{"compound": "BaAg2SnS4", "space_group": "I222, No. 23", "system": "(001)-plane biaxial strain: +0.5%", "method": "r2SCAN meta-GGA", "volume [Å³ per atom]": 25.5, "lab value": "unstrained BaAg2SnS4 (I222): volume 24.78 Å³/atom (diffraction)"}
{"compound": "LuYNi4Si4", "space_group": "C2/m, No. 12", "system": "(001)-plane biaxial strain: +1.5%", "method": "DFT (PBE)", "volume [Å³ per atom]": 15.1}
{"compound": "LaAgO2", "space_group": "R-3m", "system": "+1% uniaxial strain along [0001]", "method": "DFT (PBEsol)", "volume [Å³ per atom]": 19.0}
{"compound": "TiMoCN", "space_group": "P3m1, No. 156", "method": "DFT (PBEsol)", "volume [Å³ per atom]": 10.0}
{"compound": "NbN", "space_group": "Fm-3m", "system": "at 9 GPa", "method": "DFT (PBEsol)", "volume [Å³ per atom]": 10.3, "lab value": "NbN (Fm-3m) at ambient pressure: volume 10.50 Å³/atom (diffraction)"}
{"compound": "ordered Hg0.5Cd0.5Se0.5Te0.5", "space_group": "Pmm2, No. 25", "system": "(010)-plane biaxial strain: -3%", "method": "PET-MAD-S 1.6 (machine-learned potential)", "volume [Å³ per atom]": 31.3}
{"compound": "Ta2Si3C5", "space_group": "P3m1, No. 156", "system": "+1.5% strain applied along the [0001] axis", "method": "MACE-MPA-0 (machine-learned potential)", "volume [Å³ per atom]": 12.0}
{"compound": "chalcopyrite AgGaS2", "space_group": "I-42d", "method": "CHGNet 0.3.0 (machine-learned potential)", "volume [Å³ per atom]": 22.0, "lab value": "volume 21.15 Å³/atom (diffraction)"}
{"compound": "Hf2Zr2C3N", "space_group": "R-3m, No. 166", "system": "(0001)-plane biaxial strain: -1.2%", "method": "DFT (PBEsol)", "volume [Å³ per atom]": 12.1}
{"compound": "YIn2AlO6", "space_group": "R3, No. 146", "method": "r2SCAN meta-GGA", "volume [Å³ per atom]": 11.8}
{"compound": "rock-salt TaC", "space_group": "Fm-3m", "method": "WC", "volume [Å³ per atom]": 11.0, "lab value": "volume 11.04 Å³/atom (diffraction)"}
{"compound": "In6GaP5As2", "space_group": "I4mm", "method": "DFT (PBEsol)", "volume [Å³ per atom]": 20.6}
{"compound": "Ti2N2O", "space_group": "Cmc21, No. 36", "method": "DFT-LDA", "volume [Å³ per atom]": 15.9}
{"compound": "SiP2O7", "space_group": "P63/m", "system": "+1% biaxial strain in the (0001) plane", "method": "DFT (PBEsol)", "volume [Å³ per atom]": 11.9, "lab value": "unstrained SiP2O7 (P21/c): volume 11.01 Å³/atom (diffraction)"}
{"compound": "In8P7As", "space_group": "Cm", "system": "-3% biaxial strain in the (010) plane", "method": "PET-MAD-S 1.6 (machine-learned potential)", "volume [Å³ per atom]": 25.1}
{"compound": "MgEuLaCu11", "space_group": "Pmc21, No. 26", "method": "PBE+U", "volume [Å³ per atom]": 15.9}